MnN4H8Cl2 (C2/m): theory against experiment

Volume. Calculations give 9.62 Å³/atom with r2SCAN+rVV10. In the lab it is 10.02 Å³/atom (diffraction).